First-principles data

Ta₂NbC₃ (space group #189); PET-OMat-S (machine-learned potential); formation energy per atom -0.20 eV/atom
BaSrMo₂O₆ (space group #123); DFT-PBEsol; electronic DOS in a window of about ±0.4 eV centered on the Fermi energy 0.372 states/eV per atom
Li4Ag2BiSb (space group P-4m2), 1 + 1 superlattice; PET-OMAD-S (machine-learned potential); formation energy per atom -0.42 eV/atom
Mo₂AsPO (space group #10), 1 + 1 superlattice; DFT-PBEsol; average distance from As to its 4 nearest neighbors 2.535 Å; average distance from P to its 4 nearest neighbors 2.414 Å
WSSe, free-standing 2D crystal, two layers, turned 180°, S over W; LAK (remark: doubtful); electron affinity (EA) 3.19 eV
NbS₂, free-standing 2D crystal; DFT (LDA); electron work function 5.60 eV
FeBr2, sheet; DFT (LDA); electronic DOS in a window of about ±0.2 eV centered on the Fermi energy 1.003 states/eV per atom; spin polarization ratio near the Fermi energy -100 %; maximum local spin moment 3.340 μ_B
ZnMnSe₂ (space group #156); DFT-PBE; theoretical density 4.654 g/cc; average nearest-neighbor distance ⟨dNN⟩ 2.514 Å; a 4.117 Å; lattice parameter c 13.53 Å; average distance from Se to its 4 nearest neighbors 2.527 Å; vs experimental value: Zn0.5Mn0.5Se (alloy, wurtzite, P63mc): density 4.7869 g/cm³ (X-ray density, X-ray diffraction)
NaAgIn2Se4 (space group I-4), 1 + 1 superlattice; DFT-PBEsol; hole effective mass (harmonic mean over directions) 0.255 m_0
anatase TiO₂ (space group #141); GW (G0W0 from PBE); computed electronic band gap 3.53 eV; vs experimental value: band gap 3.2 eV (anatase)
Ag₂Se (space group #225); DFT-PBEsol; bulk modulus B 73 GPa
ZrSSe, free-standing 2D crystal, two layers, turned 180°, S over Se; DFT-PBE; computed electronic band gap 0.44 eV